Formula & Space group & Case & experimental value & Theory & Result \\
\hline
Bi₂O₂Se & I4/mmm, #139 & niobium-for-bismuth substitution (NbBi), 1 in 10 & - & mBEEF & calculated widest gap near the Fermi level 0.794 eV; calculated gap between filled and empty levels 0.000 eV \\
Zn₃Cd₂Mg₃Se₈ & Pm, #6 & chlorine-for-selenium substitution (ClSe) (site 7 of 8), 1 in 16 & - & HSE06 & calculated widest gap near the Fermi level 1.934 eV; calculated gap between filled and empty levels 0.000 eV \\
LiBr & P4₂/mnm, #136 & tellurium-for-bromine substitution (TeBr), 1 in 16 & undoped LiBr (NaCl structure, Fm-3m): band gap 7.95 eV & BEEF-vdW & calculated widest gap near the Fermi level 3.275 eV; calculated gap between filled and empty levels 0.537 eV \\
high-pressure clinoenstatite (MgSiO₃) & C2/c, #15 & - & MgSiO3 (enstatite, Pbca): band gap 8.8 eV (300 K, normal-incidence specular reflectance) & r2SCAN+D3(BJ)-ATM & calculated widest gap near the Fermi level 5.615 eV; calculated gap between filled and empty levels 5.615 eV \\
Al₄SrBaO₈ & Imm2, #44 & neutral interstitial hydrogen (Hᵢ), 28-atom cell & - & RS-DDH & calculated widest gap near the Fermi level 4.780 eV; calculated gap between filled and empty levels 2.120 eV; net spin moment of the cell 1 μB; largest spin moment on one atom 0.111 μB \\
ordered HfS₁.₅Se₀.₅ & Pm, #6 & neutral interstitial hafnium (Hfᵢ), 24-atom cell & - & HSE06+D3(BJ) & calculated widest gap near the Fermi level 1.002 eV; calculated gap between filled and empty levels 0.000 eV \\
YBiO3 & R3c & - & YBiO3 (defective fluorite-type cubic, Fm-3m): smallest direct gap 3.6 eV (film, spectroscopic ellipsometry and optical transmission) & PBEsol & calculated widest gap near the Fermi level 3.096 eV; calculated gap between filled and empty levels 3.096 eV \\
Hg₃STe₂ & Cm, #8 & neutral vacant sulfur site (VS), 36-atom cell & - & HSE06 & calculated widest gap near the Fermi level 0.804 eV; calculated gap between filled and empty levels 0.804 eV \\